Experimentally, unstrained CuGaSe2 (I-42d) has a highest zone-centre phonon of 257 cm⁻¹ (polarised infrared reflectivity). We ran CHGNet 0.3.0+D3(BJ) (machine-learned potential) on chalcopyrite CuGaSe2 (+1.6% uniaxial deformation along [100], cell otherwise fixed) (remark: without LO-TO splitting) and found that its highest phonon wavenumber at q = 0 (without LO–TO splitting) is 190 1/cm.
When Ag2ZnSnS4 in I-4 (at a pressure of 8 GPa) is calculated with HSE06, the calculated lowest direct bandgap is 1.815 eV.
When RbK4AuBi2 in R-3m is calculated with GGA-PBEsol, the lowest Γ-point phonon frequency excluding acoustic modes (imaginary reported as negative) is 27.03 1/cm.
We ran GGA-PBEsol on SnPb3Ge4Si4 in P1 and found that its formation enthalpy is 0.2 eV per atom.
We ran GGA-PBEsol on CsRb2InCl6 in R3 and found that its incompressibility is 15 GPa.
When ordered Zr0.5Ti0.5Se1.75S0.25 in Cm is calculated with r2SCAN+D3(BJ), the volumetric mass density is 5.114 g/cm^3, the mean nearest-neighbour distance is 2.545 Å, the unit-cell edge length a is 12.13 Å, the length of lattice vector b is 7.302 Å, the c is 8.757 Å and the conventional unit-cell parameter β is 133.7 degrees.
We ran PET-MAD-S 1.6+D3(BJ) (machine-learned potential) on PdPtSn2S8 in P-1 (+2.4% equibiaxial strain in (100)) and found that its atomic volume is 21 A^3/atom.
We ran GGA-PBEsol on Mo4InB2P in P-6m2 and found that its elastic stiffness c33 is 343.2 GPa, its elastic stiffness c44 is 137.8 GPa, its ν (Hill average) is 0.264, its isotropic aggregate VP is 6.527 km/s, its transverse elastic wave velocity in the polycrystal is 3.698 km/s and its ΘD (elastic) is 512.1 K.